Calculated properties

| Compound | Space group | measured | Theory | Remark | Result |
|---|---|---|---|---|---|
| tetragonal Al2Te3 (aluminium telluride) | I41md | - | DFT-PBEsol | - | C13 6.15 GPa; C33 27.79 GPa; C44 13.13 GPa; νH 0.263; polycrystalline longitudinal sound velocity 2.780 km s⁻¹; shear sound speed (polycrystalline) 1.577 km s⁻¹ |
| tetragonal Fe5Mn2Ti | I4/mmm | - | DFT-PBEsol | doubtful: it relaxed to a cell whose proportions differ from the given one's by over 8% | C13 118.4 GPa; C33 240.1 GPa; C44 117.0 GPa; largest single-site spin moment (m_max) 1.422 Bohr magnetons; νH 0.297 |
| rhombohedral InLuSe2 | R-3m | - | DFT-r2SCAN | - | C13 25.67 GPa; C33 75.81 GPa; C44 23.51 GPa; νH 0.254; polycrystalline longitudinal sound velocity 3.316 km s⁻¹; shear sound speed (polycrystalline) 1.905 km s⁻¹ |
| rhombohedral ZnTe (zinc telluride) | R3m | ZnTe (F-43m): Poisson's ratio 0.3 (isotropic average of measured elastic constants), longitudinal speed of sound 3.8 km/s (298 K) | DFT-HSE06 | - | C13 25.22 GPa; C33 93.81 GPa; C44 20.32 GPa; νH 0.283; polycrystalline longitudinal sound velocity 3.790 km s⁻¹; shear sound speed (polycrystalline) 2.083 km s⁻¹ |